First-principles data

At the DFT-PBEsol level, TiSi2O6 (space group C222) shows a density of 2.344 g/cm³, a mean distance to the nearest neighbour of 1.643 Å, a lattice constant a of 5.155 Å, a lattice constant b of 9.434 Å and a lattice constant c of 5.826 Å.

According to DFT-PBE, SiO2 (silica) (space group P6_222) has an energy of formation of -2.68 eV/atom. In experiments on SiO2 (amorphous, glass), the formation enthalpy is -903.49 kJ/mol.

According to MACE-MPA-0 (machine-learned potential), Ge3Si3N8 (space group Pm) (under uniaxial strain of +1% in the [001] direction) has an energy relative to the unstrained cell of 0.884 meV/atom and a uniaxial stress, positive in tension of 2.443 GPa.

At the DFT-PBE level, LiRhAl2 (space group Fm-3m) (cell parameters taken from LiRhGa2) shows a density of states within about 0.2 eV of the Fermi level of 0.379 states/eV per atom, a mean Fermi velocity of 8.003 10⁵ m/s, a Drude plasma energy (mean over directions) of 7.004 eV and a resistivity times mean free path, ρλ (mean over directions) of 8.603 10⁻¹⁶ Ω m².

According to DFT (LDA), LaCrGe3 (space group P63/mmc) (spins ferromagnetic) has a density of states within about 0.4 eV of the Fermi level of 0.471 states/eV per atom, a spin polarisation near the Fermi level of -5.07 % and a largest spin moment on one atom of 1.349 μB. In experiments on LaCrGe3 (hexagonal BaNiO3-type, P63/mmc), the ordered moment is 1.25 μB (for Cr).

According to DFT-PBEsol, a sheet of Zr2TaNbS4Se4 (+0.75% biaxial strain in its plane) (remark: doubtful) has a density of states within about 0.2 eV of the Fermi level of 0.468 states/eV per atom.

At the DFT-PBEsol level, 10H-zinc sulfide (biaxially strained by -0.8% in the (10-10) plane) shows a volume of 19.1 Å³/atom. As measured, unstrained ZnS (10-layer polytype, P63mc) has a volume of 19.76 Å³/atom (diffraction).

At the DFT-PBE level, MgMnGe (space group P4/nmm) (under uniaxial strain of -2.25% in the [001] direction) shows a volume of 16.2 Å³/atom. In the lab, unstrained MgMnGe (P4/nmm) shows a volume of 17.14 Å³/atom (diffraction).

According to MACE-MPA-0 (machine-learned potential), rock-salt SrTe (space group Fm-3m) (-0.8% biaxial strain in the (001) plane) has a lowest optical phonon at the zone centre (negative if imaginary) of 106.9 cm⁻¹.

According to DFT-r2SCAN, defect chalcopyrite CdGa2Se4 (space group I-4) (+4.5% biaxial strain in the (001) plane) has a mean electron mass of 0.16 m_e. As measured, unstrained CdGa2Se4 (I-4) has an electron mass of 0.14 m_e (single crystal, 13 K, analysis of measured exciton spectra).

According to MACE-MPA-0 (machine-learned potential), Zn4InGaO7 (space group P6_3/mmc) (biaxially strained by +1.2% in the (0001) plane) has an energy relative to the unstrained cell of 2.500 meV/atom and a mean in-plane stress, positive in tension of 2.649 GPa.

According to DFT-PBEsol, Si2CGe (space group R3m) has a lattice constant a of 3.357 Å, a lattice constant c of 18.08 Å, a density of 3.976 g/cm³ and a mean distance to the nearest neighbour of 2.026 Å.

At the MS2 level, Zn3SeTe2 (space group P-3m1) shows a density of states within about 0.2 eV of the Fermi level of 0.390 states/eV per atom.

At the DFT-PBEsol level, Pb3Hg2Te5 (space group C2/m) (biaxially strained by +2.4% in the (100) plane) shows a volume of 31.2 Å³/atom.

According to DFT-r2SCAN, La3TaO7 (space group C2221) (remark: doubtful: it includes the strain energy of another functional's geometry) has an energy of formation of -3.70 eV/atom.

According to SCAN, alpha-Ga2O3 (space group R-3c) has a calculated band gap of 3.33 eV. In experiments on it, the band gap is 5.1 eV (α, corundum).